ordered CuIn0.5Ga0.5O2 [C2/m] | GGA-PBEsol (remark: doubtful) | direction-averaged hole mass mh (harmonic mean): 2.820 mₑ
PtGe3S4Se2Te2 [P1] | rVV10 | average volume per atom: 23.1 Å3/atom
Al2Ni4ZrY [P-6m2], with the lattice vectors of ScZrNi4Al2 | HSE | near-Fermi-level density of states (DOS, window half-width ≈ 0.2 eV): 0.572 states/eV per atom
Hf3TiBi2P2 [P3m1] | SevenNet-l3i5 (machine-learned potential) | lowest optical phonon frequency at Γ (imaginary shown as negative): 53.91 cm-1
Ga2MoWO8F2 [P-4m2], -0.8% uniaxial strain along [100] | r²SCAN | strain energy: 0.499 meV per atom | uniaxial normal stress (compression negative): -1.523 GPa
ScInW2N6 [Pm], -2% biaxial strain in the (100) plane | HSEsol (remark: without LO-TO splitting) | top zone-centre optical mode: 1026 cm-1
In4GaAl3Sb8 [P-4m2] | GGA-PBEsol (remark: without LO-TO splitting) | top zone-centre optical mode: 314 cm-1
GaMoTa [I4mm] | GGA-PBEsol | heat of formation: -0.19 eV per atom
ordered CaSnAs0.5P0.5 [P4mm] | r²SCAN | c-axis resistivity scaling figure of merit (ρ0λ): 85.18 10⁻¹⁶ Ω m²
vanadium aluminum carbide MAX phase, (10-10)-plane biaxial strain: -1.5% | vdW-DF-cx | average volume per atom: 11.5 Å3/atom
ordered Mg0.75Zn0.25O [C2/m], under an applied pressure of 3 GPa | GGA-PBEsol | calculated min. direct gap: 3.762 eV
Ba4AsCl5 [Immm] | vdW-DF-C09 | calculated min. direct gap: 1.675 eV
MnBeZn2O4 [I-42m], -1.6% uniaxial strain along [110] | HSE | net magnetic moment μ: 0.62 μB/atom
LuNbO4 [F-43m] | HSE | electron effective mass: 0.75 mₑ
MgP2O6 [C2/m] | optB88-vdW | direction-averaged hole mass mh (harmonic mean): 2.102 mₑ
BiLi3Te4 [Cmmm] | PET-OMAD-S (machine-learned potential) | lowest optical phonon frequency at Γ (imaginary shown as negative): 45.42 cm-1
InAgPdCo [Pmmm], shear strain of +3% between the [001] and [010] directions | r²SCAN | net magnetic moment μ: 0.44 μB/atom
HfZrNbTe6 [P3m1], -0.8% biaxial strain in the (0001) plane | LDA | near-Fermi-level density of states (DOS, window half-width ≈ 0.2 eV): 0.494 states/eV per atom
ScGaGe2O7 [C2] | r²SCAN | ρ_calc: 4.793 g/cm3 | nearest-neighbor distance averaged over all atoms: 1.799 Å | unit-cell parameter a: 6.383 Å | b-axis lattice constant: 8.508 Å | length of lattice vector c: 4.841 Å | conventional unit-cell parameter β: 101.3 deg
Pb3Zn2S3Se2 [R-3m] | r²SCAN | direction-averaged hole mass mh (harmonic mean): 0.240 mₑ
YLaCN2O2 [P3m1], under an applied pressure of 15 GPa | HISS+SOC (remark: without LO-TO splitting) | top zone-centre optical mode: 2287 cm-1
Al2Si2S3O3 [P1] | HISS | calculated bandgap energy: 4.01 eV
Li2Nb2Se3S [P3m1], +1.5% uniaxial strain along [11-20] | PET-OMAD-S+D3(BJ) (machine-learned potential) | average volume per atom: 16.2 Å3/atom
Sr2CN2ClBr [Cm] | rSCAN (remark: doubtful: it includes the strain energy of another functional's geometry) | heat of formation: -1.77 eV per atom
PtSi4C4Sn [P3m1], (11-20)-plane biaxial strain: +1.5% | HSE | near-Fermi-level density of states (DOS, window half-width ≈ 0.2 eV): 0.130 states/eV per atom | strain energy: 7.082 meV per atom | average of the two in-plane principal stresses (tension taken as positive): 5.754 GPa
Hg3SSe2 [P3m1], -2.4% uniaxial strain along [11-20] | PBE0 (remark: doubtful: the k-mesh, or the interpolation on it, may be too coarse) | calculated bandgap energy: 0.38 eV
baddeleyite-type NbNO [P2_1/c], (010)-plane biaxial strain: +1% | r²SCAN | calculated min. direct gap: 2.257 eV [observed: NbNO (P21/c): band gap = 2.1 eV (film)]
RuMoNbTi [F-43m] | AM05 | heat of formation: -0.32 eV per atom
In5AlAs3Sb3 [P3m1] | r2SCAN+rVV10 | calculated bandgap energy: 0.00 eV
ScAg2Ga2 [I4/mmm], on the lattice of YAg2Ga2 | HSE | near-Fermi-level density of states (DOS, window half-width ≈ 0.2 eV): 0.414 states/eV per atom
CuZn2WAs4 [I-42m] | HSE | near-Fermi-level density of states (DOS, window half-width ≈ 0.2 eV): 0.426 states/eV per atom
PbHfO4 [Pmmm] | GGA-PBEsol | Voigt–Reuss–Hill shear modulus: 73.07 GPa | Hill Young's modulus EH: 193.1 GPa | Poisson's ratio (Hill): 0.321 | longitudinal wave speed cL in a polycrystal: 5.422 km s⁻¹ | transverse acoustic velocity vT in polycrystalline form: 2.784 km s⁻¹